[an optimally tuned hybrid with spin-orbit coupling] Cs2Ag2ZrTe4 (space group C222, orthorhombic): computed energy band gap = 2.40 eV
[an optimally tuned hybrid with spin-orbit coupling] LaB2O4Cl (space group P-1, triclinic): computed energy band gap = 8.59 eV
[DD-r²SCANH with spin-orbit coupling] AgCd2AlTe4 (space group I-42m, tetragonal): computed energy band gap = 1.89 eV
[HSE] SrTiSi2O7 (space group Cmcm): computed energy band gap = 5.76 eV
[HSE06+D3] HgZrS2 (space group C2/m, monoclinic): computed energy band gap = 0.00 eV
[DD-r²SCANH with spin-orbit coupling] CuScS2 (space group P3m1, trigonal): computed energy band gap = 1.77 eV [lab value: band gap 2.05 eV (powder, diffuse reflection spectroscopy)]
[HSE] CaY2S4 (space group Pnma): computed energy band gap = 2.42 eV
[r²SCAN] Ba2Cd3Bi4 (space group Cmce, orthorhombic): computed energy band gap = 0.00 eV
[evGW0] Mg2Pb2As3P (space group C2, monoclinic): computed energy band gap = 0.68 eV
[r²SCAN] Ca12Ti11Si(BO3)24 (space group P-1, triclinic): computed energy band gap = 3.59 eV
[HSE] LaNbO3(TeO3) (space group P-1, triclinic): computed energy band gap = 4.84 eV
[HSE] CuHgInTe3 (space group I-42d, tetragonal): computed energy band gap = 0.59 eV
[r²SCAN+rVV10] Sc8C5 (space group R-3m, rhombohedral): computed energy band gap = 0.00 eV
[r²SCAN+U] Sr7Cu8MgO16 (space group C2/m, monoclinic): computed energy band gap = 0.65 eV
[HSE] Na2PdO2 (space group Immm): computed energy band gap = 3.12 eV
[r²SCAN] ErNiGe (space group Pnma, orthorhombic) (remark: 4f levels left out): computed energy band gap = 0.00 eV
[HSE] MgNi2F6 (space group P4_2/mnm, tetragonal): computed energy band gap = 6.48 eV
[r²SCAN] Ca5In3 (space group I4/mcm, tetragonal): computed energy band gap = 0.00 eV
[B3LYP] TlY4In3(AsO4)8 (space group I-42m, tetragonal): computed energy band gap = 4.01 eV
[r²SCAN+rVV10] LiSbSe2 (space group C2/c, monoclinic) (remark: without spin-orbit coupling): computed energy band gap = 0.00 eV
[r²SCAN+rVV10] UCuSb2 (space group P21/m): computed energy band gap = 0.00 eV
[HSE] NaGaP (space group C2/m, monoclinic): computed energy band gap = 1.10 eV
[r²SCAN] Ti3GaO (space group Pm-3m, cubic): computed energy band gap = 0.00 eV [lab value: Ti3GaO (Cmcm): band gap 0 eV (metallic, no gap)]
[HSE] Ba2CaTi3O9 (space group P4/mmm): computed energy band gap = 3.26 eV